Calculated properties

compound  symmetry  theory  volume [Å3/atom]  measured
LiMnFeF6  R3, No. 146  r2SCAN+U  11.9  -
Gd2MoO6  Ccce  r2SCAN  13.4  -
V3SiB4  R-3m  r2SCAN  9.4  -
Li3CuF6  P21/c, No. 14  r2SCAN  9.4  -
K3BiO4  P2/c  PBE  18.1  K3BiO4 (P-1): volume = 18.71 Å³/atom (diffraction)
LiTlSe2  I-42d, No. 122  r2SCAN  27.3  -
CuZr4Se8  F-43m, No. 216  PBE  24.9  -
RhTeI  P21/m, No. 11  r2SCAN+D4  28.2  -